When As1 P1 (space group No. 160) is calculated with MACE-MPA-0+D3(BJ) (machine-learned potential) (remark: doubtful: it relaxed to a cell whose proportions differ from the given one's by over 8%), the atomic volume is 19 Å³ per atom.

In experiments on bulk Ge2 S1 Se1 (alloy, Pnma), the band gap is 1.28 eV (optical absorption). We ran HSE06@PBE on a two-dimensional (2D) nanosheet of Ge2 S1 Se1 (space group No. 26) (2 layers) and found that its calculated band-gap energy is 1.7 eV.

We ran LDA on Cd1 O2 Zn1(11$\bar{2}$0) (space group No. 156) (8.4 Å film) and found that its conduction band minimum below the vacuum level is 5.1 eV.

We ran r²SCAN on a neutral Zr vacancy (4-fold site) in HfZr2TiO8 (space group I-4) (24-atom cell, from the pure elements) (remark: doubtful: it includes the strain energy of another functional's geometry) and found that its defect formation enthalpy ΔH$_{f}$ is 15.0 eV.

We ran GGA-PBEsol on Cr3 Ge1 N1 (space group No. 113) (remark: doubtful: the average over energy may be far from the value at the Fermi level itself, and can even change the other way) and found that its density of states N(E) averaged over approximately E$_{F}$ ± 0.2 eV is 0.943 states/eV per atom.

As measured, In (I4/mmm) has a work function of 4.12 eV. We ran GGA-PBEsol on bcc In(111) (5.5 Å film) and found that its work function φ is 4.2 eV.

We ran GGA-PBE on S2 Zn1(001) (space group No. 205) (9.0 Å film) and found that its calculated lowest direct bandgap is 1.802 eV.

Experiment gives O2 Ti1 (phase not stated) an electron affinity of 4.1 eV (from conduction band minimum versus vacuum). We ran SCAN on O2 Ti1(001) (space group No. 62) (18.0 Å film) and found that its conduction band minimum below the vacuum level is 3.9 eV.

We ran GGA-PBEsol on cadmium at the aluminum position (CdAl) (site 2 of 2) in Al5 Ga1 N6 (space group No. 157) (20% Cd) and found that its lattice constant a is 5.534 Å, its lattice constant c is 5.170 Å, its mean dopant-site bond length (CN = 4) is 2.221 Å and its change in cell volume per atom is 7.510 %.

We ran LDA on Co1 Ge2 Ni1 (space group No. 31) and found that its calculated band-gap energy is 0.0 eV.

When gallium at the silicon position (GaSi) (next to 4 Ge) in C3 Ge3 Si4 Sn2 (space group No. 25) (1 in 8) is calculated with GGA-PBEsol, the lattice constant a is 3.572 Å, the unit-cell parameter b is 11.19 Å, the lattice constant c is 5.135 Å, the mean dopant-site bond length (CN = 4) is 2.357 Å and the change in cell volume per atom is 0.181 %.

When Ge2 Se1 Te1 (space group No. 11) is calculated with rev-vdW-DF2, the atomic volume is 26 Å³ per atom.

We ran PBE+D3(BJ) on a two-dimensional (2D) nanosheet of O4 Sn3 Zn1 (space group No. 25) (2 layers) (remark: doubtful) and found that its conduction band minimum below the vacuum level is 2.8 eV.

We ran LDA on Al1 As5 Ga4 (space group No. 8) and found that its enthalpy of formation is -0.3 eV per atom.

When a neutral silicon-site vacancy (VSi) in C2 Si1 Ti3 (space group No. 194) (48-atom cell, from the pure elements) is calculated with LDA (remark: doubtful: it includes the strain energy of another functional's geometry), the defect formation enthalpy ΔH$_{f}$ is 2.5 eV.

We ran LAK on a two-dimensional (2D) nanosheet of S1 Se1 Sn1 (space group No. 156) (2 layers) (remark: doubtful) and found that its E$_{vac}$ − E$_{VBM}$ is 6.8 eV.